Simulation summary

With HSE06+BSE, we obtain for Sr2Mg2SeS3 (space group Pmm2, No. 25) a refractive index n at 589 nm with electron-hole interaction of 2.458. With GGA-PBEsol, we obtain for Cs3Cd2Cl7 (space group I4/mmm, No. 139) a bulk modulus K of 25 GPa. Calculations on Li2ZnSnSTe3 (space group Cm, No. 8) with HISS yield a computed band gap Eg of 1.60 eV. With HSE06+D3(BJ), we obtain for As2OS2 (space group P1) a V/N of 19.5 A^3/atom. With optB86b-vdW, we obtain for LaIn2HgSi (space group I4mm, No. 107) a N(E) within ~0.2 eV of EF of 0.471 states/eV per atom. With HISS, we obtain for InGaSe2I2 (space group Cm, No. 8) (+1.5% biaxial strain in the (010) plane, other dimensions held) a computed smallest direct gap of 2.456 eV. With r²SCAN, we obtain for La2H2Te2SeS (space group Pm, No. 6) (remark: doubtful: the cell and its end members may not have kept one structure) a mixing enthalpy with respect to Pm LaHTeSe and Pm LaHTeS of 17.89 meV per atom. Calculations on Sc2Au3Cu (space group P4mm, No. 99) with WC yield a N(E) within ~0.4 eV of EF of 0.350 states/eV per atom. With LDA, we obtain for MoSi4C5 (space group P3m1, No. 156) a N(E) within ~0.2 eV of EF of 0.161 states/eV per atom. With r2SCAN+rVV10, we obtain for SnGeSc2S5 (space group R3m, No. 160) a lowest optical phonon frequency at Γ (imaginary shown as negative) of 21.68 cm^-1. With r²SCAN, we obtain for LuAuSSe (space group R-3m, No. 166) a lowest optical phonon frequency at Γ (imaginary shown as negative) of -82.39 cm^-1, a direction-averaged optical dielectric constant of 9.409 and an isotropically averaged refractive index n(λ → ∞) of 3.067. Calculations on InGaP2 (space group P3m1) (at 1.5 GPa) with GGA-PBEsol (remark: without LO-TO splitting) yield a highest-frequency Γ mode without LO–TO splitting of 362 cm^-1. As measured, InGaP2 (alloy, F-43m) at ambient pressure has a highest zone-centre phonon of 372 cm⁻¹ (infrared transmission). Calculations on half-Heusler ZrRuTe (+2.4% uniaxial strain along [111]) with DSH yield a computed smallest direct gap of 1.384 eV. Calculations on CaPd2P2 (space group P4/mmm) with GGA-PBEsol yield a N(E) within ~0.2 eV of EF of 0.343 states/eV per atom, a Hill-averaged shear modulus GH of 45.40 GPa, a Young's modulus E in the Hill approximation of 120.9 GPa, a C11 of 187.6 GPa, a C12 of 73.60 GPa and a C13 of 80.80 GPa. With TASK, we obtain for Ca3PbTe2Br4 (space group Pm, No. 6) an average electron effective mass of 0.56 mₑ. With BLYP, we obtain for AlB2-type CaSi2 (at 5 GPa) a N(E) within ~0.2 eV of EF of 0.536 states/eV per atom and a Fermi-surface average of vF of 6.316 10⁵ m/s.